Computed values

SevenNet-l3i5 (machine-learned potential) run on ordered LiNb₀.₅Ta₀.₅O₃ in R3̄ finished: volume = 11.0 Å³/atom
RPBE run on zinc-blende GaAs in F4̄3m, [110] axis strained uniaxially by +3% finished: lowest optical phonon at the zone centre (negative if imaginary) = 234.9 cm⁻¹
revPBE run on tetragonal WSi₂ in I4/mmm, -1% (100) biaxial strain finished: lowest optical phonon at the zone centre (negative if imaginary) = 256.3 cm⁻¹
LDA run on NiCoMn in P3m1 (remark: doubtful) finished: net moment = 0.00 μB/atom
B3LYP run on Zr₂HfPb₃Se₉ in P3m1, pressurized to 1 GPa finished: calculated band gap = 1.19 eV
WC run on CoNiAl2 in P2/m finished: net moment = 0.16 μB/atom
PBEsol run on Ru₃C in Cmcm, pressurized to 6 GPa finished: density of states within about 0.2 eV of the Fermi level = 0.920 states/eV per atom
B3LYP run on WMoS4 in P-6m2 finished: calculated band gap = 1.83 eV; vs expt.: WMoS4 (alloy, P63/mmc): band gap 1.4 eV (photoluminescence at ambient conditions)
MACE-MPA-0 (machine-learned potential) run on MgHgSe2 in R3m, +0.8% biaxial strain in the (0001) plane (remark: without LO-TO splitting) finished: top optical phonon = 259 cm-1
r2SCAN run on AlAuMn₆C₂ in P4/mmm finished: net moment = 2.00 μB/atom
GFN1-xTB (tight binding) run on wurtzite GaN in P63mc finished: shear modulus (Hill average) = 52.92 GPa, Young's modulus (Hill average) = 134.5 GPa, elastic constant C11 = 175.8 GPa, elastic constant C12 = 64.60 GPa, elastic constant C13 = 49.38 GPa, elastic constant C33 = 201.0 GPa; vs expt.: shear modulus 118 GPa, Young's modulus 294 GPa, C11 390 GPa (298 K), C12 145 GPa (298 K), C13 106 GPa (wurtzite), C33 398 GPa (wurtzite, single crystal, bulk)
PET-OMat-S+D3(BJ) (machine-learned potential) run on O3-type RuNaO₂, [0001] axis strained uniaxially by -1.5% finished: volume = 10.7 Å³/atom; vs expt.: unstrained RuNaO2 (R-3m): volume 10.84 Å³/atom (diffraction)
mBJ run on SnGe2SiO8 in Imm2 finished: hole mass (harmonic mean over directions) = 1.652 m_e
PBEsol run on Y2GaAlAs4 in Cm finished: energy of formation = -0.53 eV/atom
PBEsol run on AlInO₃ in R32, -2% (101̄0) biaxial strain finished: calculated smallest direct gap = 2.911 eV
PBE run on Li2PbPSb in P4mm (remark: doubtful) finished: density of states within about 0.2 eV of the Fermi level = 0.362 states/eV per atom
MACE-MPA-0+D3(BJ) (machine-learned potential) run on TiSiO4 in F-43m (remark: without LO-TO splitting) finished: top optical phonon = 1019 cm-1
SevenNet-0 (machine-learned potential) run on ordered Sn₀.₂₅Ge₀.₂₅Si₀.₅O₂ in C2, [100] axis strained uniaxially by +0.8% finished: volume = 16.4 Å³/atom
PET-MAD-S 1.6+D3(BJ) (machine-learned potential) run on wurtzite CuCl in P6₃mc finished: energy of formation = -0.55 eV/atom; vs expt.: CuCl (zincblende, F-43m): formation enthalpy -134.7 kJ/mol (298 K)
GFN1-xTB (tight binding) run on Al₃P₂As in I4̄m2 finished: volume = 21.5 Å³/atom
MACE-MPA-0 (machine-learned potential) run on In3GaS6 in R3, -1.5% biaxial strain in the (0001) plane finished: volume = 21.3 Å³/atom
r2SCAN run on rock-salt InSb finished: volume = 28.2 Å³/atom; vs expt.: InSb (F-43m): volume 33.98 Å³/atom (diffraction)
PET-OMat-S (machine-learned potential) run on WSr₂O₄ in I4/mmm finished: elastic constant C44 = 51.46 GPa, Poisson's ratio (Hill average) = 0.343, longitudinal speed of sound in a polycrystal = 5.106 km/s, transverse speed of sound in a polycrystal = 2.498 km/s, elastic Debye temperature = 337.0 K
PBEsol run on ordered PbSe₀.₅Te₀.₅ in R3̄m finished: lattice constant a = 4.435 Å, lattice constant c = 21.71 Å, density = 8.368 g/cm³, mean distance to the nearest neighbour = 3.102 Å
rev-vdW-DF2 run on Mo₃W₂Nb in C2/m, -1.6% (010) biaxial strain finished: density of states within about 0.2 eV of the Fermi level = 0.471 states/eV per atom
PBE run on Al2O3 in R3m finished: lattice constant a = 3.040 Å, lattice constant c = 17.53 Å, density = 3.620 g/cm³, mean distance to the nearest neighbour = 1.886 Å, shortest distance from O to its first shell of neighbours = 1.756 Å, longest distance from O to its first shell of neighbours = 2.010 Å; vs expt.: Al2O3 (phase not stated): density 3.98 g/cm³
PET-MAD-S 1.6 (machine-learned potential) run on BaGe in Cmcm finished: energy of formation = -0.74 eV/atom
GFN1-xTB (tight binding) run on MoW₂NbSe₈ in P3m1 finished: calculated band gap = 0.00 eV
PBE run on ordered As₂Se₁.₅S₁.₅, ultrathin sheet (remark: doubtful) finished: electron affinity = 3.66 eV
rev-vdW-DF2 run on TiMnO₂Br₂ in Pmm2, [100] axis strained uniaxially by +2% finished: longest distance from Br to its first shell of neighbours = 2.618 Å, mean transverse strain = -0.531 %
HSE06@PBE run on ordered AlSb₀.₅P₀.₅ in P4̄m2, ordering with Pm symmetry, 67% of pairs unlike finished: calculated band gap = 1.23 eV
HSE06@PBE run on ordered In₀.₅GaAl₀.₅O₃ in Cm, pressurized to 3 GPa finished: calculated smallest direct gap = 3.491 eV